formula; space group; system; functional; remark; result; lab value
rock-salt YS; -; -; MACE-MPA-0 (machine-learned potential); -; bulk elastic modulus 90 GPa; bulk modulus = 96.95 GPa
rock-salt LiF; -; at p = 10 GPa; PBEsol; -; average volume per atom 7.2 A^3/atom; LiF (Fm-3m) at ambient pressure: volume = 8.17 Å³/atom (diffraction)
NbTi3N4; P4/mmm, tetragonal; -; r2SCAN; -; D(E) averaged from about 0.2 eV below to about 0.2 eV above E_F 0.410 states/eV per atom; -
BeZnSeTe; R3m; +3% uniaxial strain along [0001]; PBEsol; -; "transverse elastic wave velocity in the polycrystal 2.568 km/s; elastic Debye temperature θ_D 300.7 K"; -
MoNbTaP3; P-6, hexagonal; -; PET-OMAD-S (machine-learned potential); -; "G_VRH 110.4 GPa; modulus of elasticity (Hill average) 278.9 GPa; elastic stiffness c11 269.4 GPa; elastic stiffness c12 121.3 GPa; elastic stiffness c13 158.7 GPa; elastic stiffness c33 398.7 GPa"; -
MoTaC2; P-3m1, trigonal; -; PBEsol; -; average volume per atom 10.9 A^3/atom; -
metacinnabar (HgS); -; -; PBE0; -; calculated electronic band gap 0.68 eV; HgS (F-43m): optical gap = 0.54 eV (film, absorption edge from transmission and reflection)
Mg3La; Fm-3m, cubic; -; PBE; doubtful; average v_F 5.343 10⁵ m/s; -